According to DFT (PBEsol), Hf2Zr2C3N [R-3m] (-1% biaxial strain in the (0001) plane) has a volume of 12 Å³ per atom.
According to DFT (PBE), FePtSb [P-62m] (at 2 GPa) has a lattice constant a of 7.619 Å, a lattice constant c of 3.005 Å, a density of 12.29 g/cm³, a mean distance to the nearest neighbour of 2.683 Å, a shortest distance from Sb to its first shell of neighbours of 2.641 Å and a longest distance from Sb to its first shell of neighbours of 3.005 Å.
According to DFT (LDA), Pb2BiTaO6 [Fm-3m] has a hole mass (harmonic mean over directions) of 0.337 m_e.
According to DFT (PBE), ScGaAlN3 [I4mm] (+3% uniaxial strain along [110], other dimensions held) has a hole mass (harmonic mean over directions) of 0.329 m_e, an energy relative to the unstrained cell of 8.086 meV/atom and a uniaxial stress, positive in tension of 8.320 GPa.
At the rVV10 level, molysite (iron(III) chloride) shows a lattice constant a of 6.119 Å, a lattice constant c of 16.91 Å, a density of 2.947 g/cm³ and a mean distance to the nearest neighbour of 2.350 Å. As measured, FeCl3 (R-3) has a = 6.065 Å (BiI3 type) and a density of 2.9 g/cm³ (molysite, measured specific gravity).
At the DFT (PBEsol) level, In5AlP4As2 [Cm] (biaxial ε_∥ = +2%, (001) plane) shows a longest distance from As to its first shell of neighbours of 2.639 Å and a strain normal to the (001) plane of -1.178 %.
At the PET-MAD-S 1.6 (machine-learned potential) level, Ta3WC4 [C2/m] (ordered, space group C2/m, 46% unlike pairs) shows an energy of formation of -0.5 eV per atom.
At the DFT (PBEsol) level, chalcopyrite silver indium diselenide shows a density of 5.787 g/cm³, a mean distance to the nearest neighbour of 2.607 Å, a lattice constant a of 6.063 Å, a lattice constant c of 11.88 Å and a mean distance from the Ag site to its 4 nearest neighbours of 2.607 Å. Experimentally, it has a density of 5.82 g/cm³ (chalcopyrite, 298 K) and a = 6.09, c = 11.69 Å (experiment).
According to DFT (PBEsol), zinc-blende ZnS [F-43m] (at 6 GPa) has a volume of 18 Å³ per atom. As measured, ZnS (F-43m) at ambient pressure has a volume of 19.78 Å³/atom (diffraction).
At the PBE0@PBE level, a 2D form of Pt3TeS2Se3 (isotropic in-plane strain of -1%) shows a computed band gap of 2.5 eV.
At the DFT (PBEsol) level, LiCuS [P63/mmc] (biaxial ε_∥ = +2%, (0001) plane) shows a hole mass (harmonic mean over directions) of 0.252 m_e.
At the DFT (PBEsol) level, PtPdSi2 [Pmn21] (-1.2% [100] uniaxial strain) shows a longest distance from Pd to its first shell of neighbours of 2.891 Å and a mean transverse strain of 0.454 %.